DFT (PBEsol) run on B2NiTa (Cmcm) finished: volume = 9.3 A^3/atom; vs experimental value: B2NiTa (Pnma): volume 9.58 Å³/atom (diffraction)
DFT (PBEsol) run on MoNb2O3 (P4/mmm) finished: crystal density = 7.63 g/cc, E_compound − E_competing phases = 165 meV per atom, density of states at the Fermi level = 0.49 per eV per atom